First-principles data

Measurements on Cd0.6Mg0.4Te (alloy, F-43m) find a band gap of 2.35 eV (film, 5 K). Within HSE06, an antimony dopant on a cadmium site (site 1 of 3) in Cd3 Mg2 Te5 [#8] (1-in-9 replacement) is found to have a theoretical widest gap near the Fermi level of 1.246 eV, a theoretical gap between filled and empty levels of 1.246 eV, a net spin moment of the cell of 1 μB and a largest spin moment on one atom of 0.480 μB.